Computed values

compound & symmetry & system & method & remark & result & experiment \\
\hline
Zn4BeS4Te & #160 & under uniaxial strain of -2.4% in the [11-20] direction & HISS & - & volume per atom 19.9 Å3/atom & - \\
Cu2AuAgSr2Si4 & #21 & - & MS1 & - & volume per atom 18.5 Å3/atom & - \\
BN & #187 & - & GFN1-xTB (tight binding) & - & lowest ω_opt(Γ) (< 0 if imaginary) 10.18 cm-1 & - \\
AlMn2B2 MAB phase & #65 & under uniaxial strain of -1% in the [100] direction & hybrid DFT (HSE06) & - & electronic DOS in a window of about ±0.2 eV centered on the Fermi energy 0.110 states/eV per atom; degree of spin polarisation around E_F 99.50 %; maximum spin magnetic moment on a single atom 0.623 Bohr magnetons; E(ε) − E(0) 1.339 meV/atom; uniaxial stress (tension positive) -4.700 GPa & unstrained AlMn2B2 (Cmmm): ordered moment = 0.71 μB (for Mn, 1.6 K, neutron powder diffraction) \\
SnZnSe3 & #148 & - & SevenNet-0 (machine-learned potential) & - & volume per atom 27.9 Å3/atom & - \\
FeTi4 & #87 & under an applied pressure of 12 GPa & DFT (r2SCAN) & - & volume change -7.425 % & - \\
Zn5S3SeTe & Imm2 & - & DFT (r2SCAN) & - & formation energy from the elements -0.84 eV per atom & - \\
Ni2PtCu3 & #156 & - & HSEsol & - & electronic DOS in a window of about ±0.2 eV centered on the Fermi energy 0.249 states/eV per atom; degree of spin polarisation around E_F -8.87 %; maximum spin magnetic moment on a single atom 1.084 Bohr magnetons & - \\
GaAgCl3Br & #1 & - & PET-OMAD-S (machine-learned potential) & - & formation energy from the elements -0.90 eV per atom & - \\
GaInS3 & #36 & (010) in-plane biaxial strain of -0.75% & HSE06+D3 & - & calculated bandgap 3.02 eV & unstrained GaInS3 (P61): band gap = 2.73 eV (imaging spectroscopic ellipsometry) \\
InRu3Ti4 & #123 & - & DFT (PBEsol) & - & formation energy from the elements -0.49 eV per atom & - \\
BeBa3N2O & #123 & - & DFT (PBEsol) & - & compression modulus 69 GPa & - \\
Cr2LaGe2C & #123 & - & MACE-MPA-0 (machine-learned potential) & - & maximum zone-centre phonon frequency ω_max of the modelled cell 505.3 cm-1 & - \\
Cd3ZnMg2Se4Te2 & #1 & - & DFT (PBEsol) & - & G_VRH 15.86 GPa; Hill-averaged Young's modulus 42.83 GPa; maximum zone-centre phonon frequency ω_max of the modelled cell 282.1 cm-1; mixing energy relative to MgZn2Se2Te and MgCd2Se2Te in the Cm structure 0.851 meV/atom; Hill-averaged Poisson ratio 0.350; isotropic aggregate V_P 3.715 km s⁻¹ & - \\
PtRu4Hf & #216 & at the lattice parameters of HfCo4Pt & LAK & - & electronic DOS in a window of about ±0.2 eV centered on the Fermi energy 1.113 states/eV per atom & - \\
BeZnSn2Sb3P & P1 & - & PET-OMat-S (machine-learned potential) & - & G_VRH 27.91 GPa; Hill-averaged Young's modulus 70.04 GPa; Hill-averaged Poisson ratio 0.255; isotropic aggregate V_P 4.029 km s⁻¹; isotropic aggregate V_S 2.311 km s⁻¹; θ_D^el 251.3 K & - \\
TiTaSi & #139 & - & MACE-MPA-0 (machine-learned potential) & without LO-TO splitting & highest phonon wavenumber at q = 0 (without LO–TO splitting) 388 cm-1 & - \\
Ga2In2S3Se & #8 & (100) in-plane biaxial strain of +3% & HSE06+D3(BJ) & without LO-TO splitting & highest phonon wavenumber at q = 0 (without LO–TO splitting) 334 cm-1 & - \\
CuLaCa & #63 & at the lattice parameters of CaLaNi & SevenNet-l3i5 (machine-learned potential) & - & lowest ω_opt(Γ) (< 0 if imaginary) 37.47 cm-1 & - \\
Cd2CuInSe4 & Cm & - & hybrid DFT (HSE06) & - & formation energy from the elements -0.65 eV per atom & - \\
Mn3BiI3 & Pm & - & DFT (PBEsol) & not the ground state & volume per atom 34.6 Å3/atom & - \\
BaSrPdMg & R3m & - & DFT (PBEsol) & - & calculated bandgap 0.00 eV & - \\
CaO2 & Immm & - & DFT (LDA) & - & calculated bandgap 1.77 eV & - \\
ilmenite NbLiO3 & - & - & GW (G0W0 from PBEsol) & - & calculated bandgap 5.94 eV & NbLiO3 (R3c): optical gap = 3.7 eV (single crystal) \\